First-principles data

LaGaTeSe (Pm) by HSE06 -> mean atomic volume 27.1 Å3/atom
TlMgSbBr6 (P312) by PBEsol -> elastic stiffness constant C13 12.60 GPa, elastic stiffness constant C33 14.33 GPa, elastic stiffness constant C44 7.53 GPa, Poisson's ratio (Voigt–Reuss–Hill average) 0.338, longitudinal sound velocity vl (polycrystalline) 2.325 km s⁻¹, aggregate shear-wave velocity VS 1.150 km s⁻¹
AlB2-type CrB2, (0001) plane strained biaxially by +1.5% by PBEsol (remark: doubtful) -> unit-cell edge length c 2.853 Å; vs experimental value: unstrained CrB2 (P6/mmm): a = 2.973, c = 3.072 Å (powder, X-ray diffraction)
Cr1 Hf2 N4 Ti1 (Pmm2) by PBEsol -> maximum distance from N to its first-shell neighbors 2.250 Å
cubic double perovskite Ba2UZnO6, +4.5% biaxial (001) strain at constant perpendicular cell length by PBEsol -> softest optical mode frequency at q = 0 (negative if unstable) -76.61 cm-1, average high-frequency dielectric constant 4.806, static refractive index n(0) averaged over directions 2.192
CS2 (Cmce), at 2 GPa by r2SCAN+D4 -> calculated smallest direct gap 2.759 eV
BaZrP2 (P4/nmm) by r2SCAN -> ΔHf -1.35 eV atom⁻¹
Ba1 Cu2 O3 (Cmmm), (001) plane strained biaxially by +0.5% by PBEsol+DMFT -> maximum dynamically screened moment of a d shell in the paramagnetic state 0.797 μ_B, maximum equal-time d-shell moment 0.923 μ_B
CdBe2ZnS4 (P3m1) by PBEsol -> K0 78 GPa
C1 S14 (R-3m), under 0.5 GPa pressure by TM -> me* 0.61 m₀
Cu2Cr3SbSe8 (R-3m), spins up-up-down by r2SCAN -> calculated band gap 0.00 eV
Au1 C2 Hf4 Hg1 (P-6m2) by r2SCAN -> crystallographic density Dx 14.10 g/cc, average nearest-neighbour interatomic distance 2.452 Å, unit-cell edge length a 3.287 Å, unit-cell edge length c 14.29 Å, ⟨dNN⟩ (Hg site, 12-fold coordination) 3.180 Å
S1 Si1 U1 (P4/nmm), (001) plane strained biaxially by +1.6% by LDA (VWN) -> net spin moment 0.53 μB per atom
NpF3 (P63/mmc) by SevenNet-0 (machine-learned potential) -> VRH shear modulus G 18.18 GPa, VRH-averaged elastic modulus E 51.81 GPa, elastic stiffness constant C11 132.1 GPa, elastic stiffness constant C12 121.5 GPa, elastic stiffness constant C13 68.35 GPa, elastic stiffness constant C33 258.7 GPa
Al3 B1 Rh6 Y2 (P-6m2) by mTASK -> DOS near EF (about ±0.4 eV) 0.360 states/eV per atom
Mo1 Pd7 (I4/mmm), (100) plane strained biaxially by -2.25% by r2SCAN -> unit-cell edge length c 15.16 Å, crystallographic density Dx 11.94 g/cc, average nearest-neighbour interatomic distance 2.670 Å, d_min(Pd–first shell) 2.648 Å, maximum distance from Pd to its first-shell neighbors 2.815 Å, εzz (z normal to the (100) plane) 2.715 %
LuCoAl2 (Cmcm) by OFR2 -> calculated band gap 0.00 eV
Al3 Cu7 (Cm), lattice fixed to that of Ni3Cu7 by r2SCAN -> DOS near EF (about ±0.2 eV) 0.278 states/eV per atom
Hf1 Rh3 Zr2 (Immm) by r2SCAN -> mean atomic volume 17.8 Å3/atom
Cu1 Ge6 Y2 (Amm2), uniaxial strain ∥ [010]: -1% by PET-OMat-S (machine-learned potential) -> mean atomic volume 19.7 Å3/atom
As2 Cd1 S4 (R-3m) by SCAN0 -> calculated smallest direct gap 2.534 eV
B4 N1 P2 Sb1 (P3m1) by r2SCAN -> crystallographic density Dx 4.213 g/cc, average nearest-neighbour interatomic distance 1.870 Å, unit-cell edge length a 3.214 Å, unit-cell edge length c 10.62 Å, average distance from the B site to the atoms in its nearest-neighbour shell 1.954 Å
GaAl4As5 (I-4m2), +2% uniaxial strain along [110], other dimensions held by HSE06 -> calculated smallest direct gap 2.082 eV, orientationally averaged effective hole mass (harmonic average) 0.241 m₀, energy relative to the unstrained structure 2.984 meV atom⁻¹, stress along the uniaxial loading direction (positive for tension) 2.269 GPa
Dy2Si2O7 (C2/m) by HSE06 -> mean atomic volume 13.2 Å3/atom; vs experimental value: Dy2Si2O7 (P-1): volume 12.03 Å³/atom (293 K, diffraction)
Al4 Cu1 Ir3 (I4/mmm), I4/mmm configuration, 42% heteroatomic pairs by PBEsol -> DOS near EF (about ±0.4 eV) 0.278 states/eV per atom, total-energy difference E − E(ordered P4/mmm) 7.125 meV atom⁻¹
Al1 Cr1 Ga2 Rh4 (P4/mmm) by HSE06 -> DOS near EF (about ±0.4 eV) 0.338 states/eV per atom, maximum local spin moment 3.422 μ_B
Mg2 Pb2 S1 Se3 (P4mm), (110) plane strained biaxially by +1.5% by HSE06 -> calculated smallest direct gap 1.643 eV, energy relative to the unstrained structure 3.417 meV atom⁻¹, average in-plane stress (σxx + σyy)/2 (tensile > 0) 1.426 GPa
Al1 N2 Ti1 (P3m1) by r2SCAN -> unit-cell edge length a 3.163 Å, unit-cell edge length c 5.247 Å, crystallographic density Dx 3.758 g/cc, average nearest-neighbour interatomic distance 1.922 Å
ZrSnSe2S2 (P-4), at 1.5 GPa by r2SCAN -> mean atomic volume 28.5 Å3/atom
Nb1 Ru2 Ti2 V2 Zr1 (P-4m2) by PBEsol -> mean atomic volume 15.3 Å3/atom
Hf4Mn (Ibam) by PBEsol -> net spin moment 0.13 μB per atom
Y3Sb2Te (P-3m1) by HSE06 (remark: without LO-TO splitting) -> highest optical phonon frequency at Γ 179 cm-1